DFT results

According to r2SCAN+rVV10, aluminum arsenate (I4_1md, no. 109) has an energy separation to the next conduction band at the CBM of 2.89 eV, a smallest energy separation to the next band among states near the valence band maximum of 0.57 eV, a smallest principal effective mass of holes of 1.25 m₀, a hole effective mass in the heaviest direction of 1.93 m₀, a depth of the highest opposite-spin valence state below the valence band maximum of 0.00 eV and an energy separation to the next band at the valence band maximum of 0.64 eV.

According to r2SCAN+rVV10, CsCuTe4W (I-4, no. 82) has an enthalpy of formation of -0.35 eV/atom.

At the r2SCAN+U level, alpha-ferric oxide shows a cell volume per atom of 10.1 Å3/atom. When it is measured, the volume is 10.06 Å³/atom (diffraction).

According to r2SCAN, FeMnSiV (F-43m, no. 216) has a total magnetic moment per atom of 0.00 Bohr magnetons per atom.

At the r2SCAN level, V(In)^{×} in In2N3Ti4 (R-3m, no. 166) shows a total magnetic moment change ΔM upon vacancy formation of 0.00 Bohr magnetons.

According to r2SCAN, the (011) surface of BaTi5O11 (P21/c) has a surface energy σ of 0.86 J/m².

At the r2SCAN+U+rVV10 level, CuO5TiZr (P2_12_12_1, no. 19) shows a total magnetic moment per atom of 0.00 Bohr magnetons per atom.

According to r2SCAN+rVV10, O3PdSr2 (Pmm2, no. 25) has a cell volume per atom of 15.0 Å3/atom. Measurements on O3PdSr2 (Immm) find a volume of 15.10 Å³/atom (diffraction).

At the r2SCAN+rVV10 level, AgLaTe2 (R-3m, no. 166) shows a volumetric mass density of 6.69 g/cc, a decomposition energy ΔEd (compound minus competing phases) of 127 meV atom⁻¹ and an E_coh of 4.18 eV/atom.

According to r2SCAN, beta-silver selenide has a total magnetic moment per atom of 0.00 Bohr magnetons per atom.

According to r2SCAN, Ni8OSe15 (Cm, no. 8) has a volumetric mass density of 6.36 g/cc and an E_coh of 3.57 eV/atom.

According to HSE06, KMoN2 (C2/c, no. 15) has a computed smallest direct gap of 0.82 eV.

According to r2SCAN, FeO48PSi22 (P1, no. 1) (remark: the magnetic order is undecided) has a total magnetic moment per atom of 0.07 Bohr magnetons per atom.

At the r2SCAN level, Rh2NbAl (P4/mmm) shows a bulk elastic modulus of 228 GPa.

According to r2SCAN+rVV10, against HSE06's band edges, Ga on Ge's site in GeS2 (Ibam) (remark: relaxed again to an a axis 7% longer than its try's) has an EA − EV of the dopant of 1.19 eV and an ionisation energy of the defect's deepest level with respect to the closer band edge of 1.19 eV.

According to r2SCAN, GaMo4Nb2Sb (Pmmm, no. 47) has a volumetric mass density of 9.63 g/cc, a decomposition energy ΔEd (compound minus competing phases) of 58 meV atom⁻¹, an E_coh of 5.25 eV/atom and a Fermi-level density of states of 0.44 per eV per atom.

According to r2SCAN, GeO6Si2 (01-11) (P3_2, no. 145) (remark: may be polar) has a surface energy σ of 1.44 J/m².

According to HSE06, In2IrLi (Fm-3m, no. 225) has a computed electronic band gap of 0.00 eV.

According to PBEsol, Cu3La2O6 (Cmmm, no. 65) has a cell volume per atom of 12.5 Å3/atom.

According to r2SCAN+rVV10, RuIr3Sb3Te2S3 (R3) has a volumetric mass density of 9.90 g/cc and an E_coh of 4.79 eV/atom.

At the r2SCAN+rVV10 level, Bi2Hf5N4 (P-3m1, no. 164) shows a cell volume per atom of 15.7 Å3/atom.

At the r2SCAN level, He(i) in CTaV (P3m1, no. 156) shows an E_bind (single He interstitial) of -3.46 eV, a change in cell volume induced by one extra helium atom of 4.8 Å³ and a change in total magnetization of the cell upon insertion of one He atom of 0.00 Bohr magnetons.

According to r2SCAN, C12F9Hf8Zr8 (P-3m1, no. 164) has a rigidity modulus of 77 GPa and an E-modulus of 192 GPa.

According to r2SCAN, Ca7O2Sn3 (Cmmm, no. 65) has a lowest formation energy of an AB + BA antisite defect pair of 1.93 eV.